Calculated properties

Within PBEsol, VPbO₃Cl (Pnma) is found to have an E_form of -1.93 eV atom⁻¹.
As measured, Cu2ZnGeSe4 (I-42m) has a volume of 21.73 Å³/atom (diffraction). Within rVV10, stannite copper zinc germanium selenide (I-42m) is found to have a volume per atom of 23.1 Å³ per atom.
Within r²SCAN-L, NaAsS2 (P21/c) is found to have a lattice parameter a of 5.819 Å, a unit cell dimension b of 11.511 Å, a unit-cell parameter c of 5.600 Å and a unit-cell angle β of 89.86 °.
Cs₂W₃O₁₂Te (P6₃) was studied in optB88-vdW, where its C33 equals 54.7 GPa, its C44 equals 22.5 GPa and its C66 equals 48.9 GPa.
Within SCAN, SnP₂S₆ (R3) is found to have an E_form of -0.35 eV atom⁻¹.
Experiment gives ScRu (Pm-3m) a volume of 16.43 Å³/atom (diffraction). B2 ScRu (Pm-3m) was studied in PBE+D3, where its volume per atom equals 15.9 Å³ per atom.
Measurements on V6O13 (C2/m) find a = 11.922, b = 3.68, c = 10.138 Å (on the paper's own axes). hexavanadium tridecaoxide (V₆O₁₃) (C2/m) was studied in r2SCAN, where its lattice parameter a equals 11.866 Å, its unit cell dimension b equals 3.656 Å, its unit-cell parameter c equals 10.131 Å and its unit-cell angle β equals 100.76 °.
In experiments on La2Zr2O7 (Fd-3m), the formation enthalpy is -4102 kJ/mol (powder, 298 K, high-temperature oxide melt drop solution calorimetry). pyrochlore lanthanum zirconate was studied in r2SCAN, where its E_form equals -3.81 eV atom⁻¹.
Cs₂In₂Te₆O₁₆ (P-1) was studied in vdW-DF3-opt2, where its lattice parameter a equals 5.831 Å, its unit cell dimension b equals 7.733 Å, its unit-cell parameter c equals 11.240 Å, its angle between the b and c axes equals 79.55 °, its unit-cell angle β equals 89.35 ° and its angle between the a and b axes equals 68.88 °.
Within PBE, skutterudite Ru₄CeP₁₂ is found to have a magnetization M of 0.00 μB/atom.
In the lab, Ir2EuSi2 (I4/mmm) shows a Debye temperature of 270 K (single crystal, calorimetric, low-temperature specific heat). Ir₂EuSi₂ (I4/mmm) was studied in r²SCANh (remark: perhaps far from converged in the k-mesh), where its T_D equals 391 K.
SnCdTl₂Se₄ (I-42m) was studied in HSE06, where its E_form equals -0.53 eV atom⁻¹.
In experiments on UAs2 (P4/nmm), a = 3.954, c = 8.116 Å (Cu2Sb type (C38), X-ray powder diffraction). uranium diarsenide (UAs₂) (P4/nmm) was studied in r2SCAN, where its lattice parameter a equals 3.987 Å and its unit-cell parameter c equals 8.269 Å.
As measured, TiFe (Pm-3m) has a C11 of 310 GPa (B2 (CsCl type), ultrasonic resonance and velocity) and a C12 of 86 GPa (B2 (CsCl type), ultrasonic resonance and velocity). Within rev-vdW-DF2, TiFe (Pm-3m) is found to have an isotropic modulus of rigidity of 99.4 GPa, an E (polycrystalline average) of 256 GPa, an isotropic Poisson ratio ν of 0.289, a C11 of 401 GPa, a C12 of 104 GPa and a C13 of 104 GPa.
In experiments on Li3N (P6/mmm), the band gap is 2.2 eV (300 K). Within HSE06, lithium nitride (Li₃N) (P6/mmm) (geometry: r2SCAN) is found to have a calculated band gap of 2.00 eV.
Within BEEF-vdW, yttrium scandium aluminum garnet (Y₃Sc₂Al₃O₁₂) (Ia-3d) is found to have an E_form of -3.45 eV atom⁻¹.